DFT results

Calculations on NaHg2 [P6/mmm] with DFT (r2SCAN) yield a formation energy per atom of -0.27 eV per atom. Experimentally, NaHg2 (P6/mmm) has a formation enthalpy of -75.32 kJ/mol (powder, calorimetry).

Calculations on Br2 O2 Sr2 Zn1 [I4/mmm] with r2SCAN+rVV10 yield a formation energy per atom of -2.42 eV per atom.

With DFT (r2SCAN), we obtain for Li2 Lu1 N1 O1 [P3m1] a formation energy per atom of -1.93 eV per atom.

Calculations on Ti4H3 [I-43d] with DFT (r2SCAN) yield a formation energy per atom of -0.30 eV per atom.

With r2SCAN+rVV10, we obtain for Cs2 Si1 Te4 Zn1 [C2] a formation energy per atom of -0.78 eV per atom.

Calculations on Au5 Cd1 [P-62m] with DFT (r2SCAN) yield a formation energy per atom of -0.10 eV per atom.

With DFT (r2SCAN), we obtain for Ca1 La1 Si4 Tc4 [P4/mmm] a formation energy per atom of -0.55 eV per atom.

With DFT (r2SCAN), we obtain for C2 O2 Rb1 [C2/m] a formation energy per atom of -1.11 eV per atom.

Calculations on Ga1 S1 Si1 [R-3m] with hybrid DFT (HSE06) yield a formation energy per atom of -0.48 eV per atom.

Calculations on C2 N7 Na3 Rb2 [Fmmm] with DFT-PBEsol yield a formation energy per atom of -0.38 eV per atom.

Calculations on As1 Te1 Zr1 [Immm] with DFT (r2SCAN) yield a formation energy per atom of -1.02 eV per atom.

Calculations on H4 Sn1 Th2 [I4/mcm] with DFT (r2SCAN) yield a formation energy per atom of -0.60 eV per atom.

Calculations on AsBr5Cl4 [I-4] with rev-vdW-DF2 yield a formation energy per atom of -0.22 eV per atom.

Calculations on H3 Li2 Na1 Pd1 [P4/mmm] with DFT-PBEsol yield a formation energy per atom of -0.37 eV per atom.

With DFT (LDA), we obtain for CaGe3 [Cmcm] a formation energy per atom of -0.32 eV per atom.

Calculations on aluminum arsenate [I-4] with r2SCAN+rVV10 yield a formation energy per atom of -2.18 eV per atom. Experiment gives AlAsO4 (P3121) a formation enthalpy of -1431.1 kJ/mol (298.15 K).

Calculations on O6 Sn1 Sr4 [R-3c] with DFT (r2SCAN) yield a formation energy per atom of -2.74 eV per atom.

Calculations on Ir1 Li2 Pt1 [R-3m] with r2SCAN+rVV10 yield a formation energy per atom of -0.39 eV per atom.

Calculations on Li1 P2 Rh2 Tb1 [P-3m1] with DFT (r2SCAN) yield a formation energy per atom of -1.14 eV per atom.

With r2SCAN+U, we obtain for Cs2LiCoF6 [P-3m1] a formation energy per atom of -2.78 eV per atom.

Calculations on cubic perovskite LiWO3 [Pm-3m] with DFT (r2SCAN) yield a formation energy per atom of -2.19 eV per atom.

With r2SCAN+rVV10, we obtain for copper(I) tetrabromoaluminate [P-42c] a formation energy per atom of -0.96 eV per atom.

With DFT (r2SCAN), we obtain for Ge1 O7 Ti1 Y2 [Cm] a formation energy per atom of -3.23 eV per atom.

With r2SCAN+rVV10, we obtain for Bi3 I3 S1 [P21/m] a formation energy per atom of -0.38 eV per atom.